First-principles data

[DFT (r2SCAN)] NaSnSb [R3m]: average volume per atom = 32.0 Å^3/atom
[PET-MAD-S 1.6 (machine-learned potential)] AlB4N5 [I-4, no. 82]: polycrystalline shear modulus in the Voigt-Reuss-Hill approximation = 274.0 GPa, aggregate Young's modulus Y (VRH) = 658.4 GPa, elastic stiffness coefficient c11 = 688.6 GPa, elastic stiffness coefficient c12 = 180.5 GPa, elastic stiffness coefficient c13 = 228.4 GPa, elastic stiffness coefficient c33 = 656.5 GPa
[SCAN+rVV10] La3Te2S [P-3m1]: electronic density of states near the Fermi level (within about 0.2 eV) = 0.649 states/eV per atom
[WC] CrVO4-type InVO4: calculated E_g = 3.12 eV
[DFT (r2SCAN)] antiperovskite Ni3ZnC, +1.6% biaxial strain in the (001) plane: calculated density = 7.929 g cm⁻³, ⟨d_NN⟩ = 2.026 Å, shortest Zn–neighbor distance in the first coordination shell = 2.646 Å, longest Zn bond length in the first coordination shell = 2.681 Å, lattice strain perpendicular to the (001) planes = -1.063 %
[DFT (r2SCAN)] AgSn2Te3 [Immm, no. 71]: unit-cell parameter a = 4.368 Å, cell length b = 6.156 Å, unit cell dimension c = 13.03 Å, calculated density = 6.904 g cm⁻³, ⟨d_NN⟩ = 3.054 Å, shortest Ag–neighbor distance in the first coordination shell = 3.028 Å
[DFT (r2SCAN)] Ti3Al5 [Pmm2, no. 25], on the lattice of Cu3Al5: calculated E_g = 0.00 eV
[DFT (PBEsol)] InS [Pnnm, no. 58], +1% biaxial strain in the (001) plane: average volume per atom = 23.4 Å^3/atom [expt.: unstrained InS (Pnnm): volume = 23.29 Å³/atom (diffraction)]
[hybrid DFT (HSE06)] LaGeN2F [Cmcm, no. 63]: longest F bond length in the first coordination shell = 3.161 Å
[HSE06+BSE] ScInAl2N4 [P2/m, no. 10], +2% biaxial strain in the (001) plane, other dimensions held: refractive index at λ = 589 nm from the Bethe–Salpeter equation = 2.715
[PET-OMat-S (machine-learned potential)] MgZnGe2As4 [Pc]: polycrystalline shear modulus in the Voigt-Reuss-Hill approximation = 28.98 GPa, aggregate Young's modulus Y (VRH) = 73.56 GPa, maximum zone-centre vibrational frequency of the computational cell = 292.5 cm-1, mixing energy relative to ZnGeAs2 and MgGeAs2 in the Pna21 structure = 6.474 meV per atom, Poisson's ratio (Hill) = 0.269, longitudinal acoustic velocity (polycrystalline average) = 4.511 km/s
[DFT (PBEsol)] InGa4N4Sb [R3m, no. 160]: formation energy per atom = -0.37 eV/atom
[DFT (PBEsol)] Sc4AsSe3 [Cmmm, no. 65]: compression modulus = 89 GPa
[DFT (r2SCAN)] PdSb2 [Pnnm, no. 58], -1.2% uniaxial strain along [010]: calculated E_g = 0.00 eV [expt.: unstrained PdSb2 (Pa-3): band gap = 0 eV (a metal, no gap)]
[PET-OMat-S (machine-learned potential)] Sc2SnSeS3 [Cm, no. 8]: formation energy per atom = -1.44 eV/atom
[r2SCAN+SOC] In3Ga2N4As [R3m, no. 160], +2.25% uniaxial strain along [0001], other dimensions held: electronic density of states near the Fermi level (within about 0.2 eV) = 0.052 states/eV per atom, strain energy E_s = 5.713 meV per atom, uniaxial stress σ (positive in tension) = 5.113 GPa
[PET-OMat-S (machine-learned potential)] Mg2Pd3Sb [P-3m1, no. 164]: compression modulus = 101 GPa
[B1WC] Cu2HgBrCl2I [P1] (remark: doubtful: it includes the strain energy of another functional's geometry): mixing energy relative to Cu2HgBr3I and Cu2HgCl3I in the P1 structure = 0.402 meV per atom
[MACE-MPA-0 (machine-learned potential)] SrCu2O3 [Pmmn, no. 59], -1% uniaxial strain along [001] (remark: without LO-TO splitting): maximum zone-center phonon frequency (no LO-TO splitting) = 560 cm-1
[DFT (r2SCAN)] Sr2GeAl7 [P-4m2, no. 115]: average volume per atom = 22.3 Å^3/atom
[PBEsol+DMFT] TaRuBi [F-43m]: largest persistent d-electron local moment in the paramagnet = 0.000 Bohr magnetons, largest unscreened (instantaneous) d-shell local moment = 1.442 Bohr magnetons
[optB88-vdW] Ru2Al3 [P-3m1]: minimum optical phonon frequency ω_min at the Γ point (imaginary modes negative) = 143.0 cm-1
[r2SCAN+rVV10] GaAlSeS [P3m1, no. 156], -2% biaxial strain in the (0001) plane: calculated E_g = 1.69 eV
[hybrid DFT (HSE06)] WRuIr2 [I-4m2, no. 119]: formation energy per atom = -0.23 eV/atom